Calculated properties

Compound, Symmetry, Case, Method, Remark, Result
monoclinic Hf₄CuGe₄, C2/m, (112) surface plane, DFT (r2SCAN), -, specific surface energy 1.47 J/m²
monoclinic Re₇Fe₃, P2₁, -, DFT (r2SCAN), -, density ρ 17.78 g/cm3; formation energy ΔEcp relative to the most competing phases 79 meV/atom; cohesive energy per atom 6.60 eV per atom; DOS at EF 0.79 per eV per atom
orthorhombic scandium(III) telluride, Fddd, point defect Clᵢ, the study of a defect in HSE06 (with r²SCAN+rVV10's lattice and size correction), -, donor level below the CBM (HSE06) 0.23 eV; acceptor transition level of the defect above the valence band maximum (HSE06) 0.38 eV; HSE06 energy separation between the deepest defect level and the nearest band edge 0.23 eV
triclinic Fe₂Co₁₃, P1̄, (1̄13) surface plane, DFT (r2SCAN), -, r²SCAN adsorption energy of O -0.824 eV
rhombohedral Ba₄HfO₆, R3̄c, point defect Mn(Hf), "r²SCAN, against HSE06's band edges", -, EC − ED 3.80 eV; energy of the defect's acceptor level (E_VBM = 0) 2.76 eV
ScVO4, P2/c, -, r²SCAN+U, -, ΔHf -3.01 eV per atom
orthorhombic Sr₃Pt₄In₄, Immm, -, DFT (r2SCAN), -, net magnetization 0.00 μB per atom
triclinic SrY₇Mo₈F₄₈, P1̄, -, r²SCAN+U, the magnetic order is undecided, net magnetization 0.17 μB per atom
Sc3Co4P4, Immm, -, DFT (r2SCAN), -, formation energy of the most stable exchange antisite pair 3.62 eV
orthorhombic Ir₄CuB₃, Pmmm, (016) surface plane, DFT (r2SCAN), -, work function Φ 5.40 eV
Sr2CuGe2O7, P-421m, -, DFT (r2SCAN), -, density ρ 4.60 g/cm3; formation energy ΔEcp relative to the most competing phases 49 meV/atom; cohesive energy per atom 5.11 eV per atom
rhombohedral strontium hafnate, R3̄, -, an estimate of Ce³⁺'s light (r²SCAN+U ΔSCF and a learned potential's force constants), -, estimated Ce³⁺ Stokes shift 0.33 eV; estimated PL linewidth of each Ce(III) doublet component at T = 300 K 236 meV
orthorhombic MnW₁₂Mo₁₁O₄₈, Cmmm, -, r²SCAN+U, -, modulus of rigidity 97 GPa; elastic modulus 255 GPa
Cd8Te7Se, F-43m, interstitial Cl, "r²SCAN+rVV10, against HSE06's band edges", -, EC − ED 0.86 eV; energy of the defect's acceptor level (E_VBM = 0) 0.54 eV; ionisation energy of the defect's deepest level with respect to the closer band edge 0.54 eV
orthorhombic ErNiAl₄, Cmcm, -, DFT (r2SCAN), -, "RMS Fermi velocity vF,rms 6.16 10⁵ m/s"
tetragonal Ho₂Cu₂Zn, P4/mbm, -, DFT (r2SCAN), -, density ρ 8.96 g/cm3; formation energy ΔEcp relative to the most competing phases 41 meV/atom; DOS at EF 0.81 per eV per atom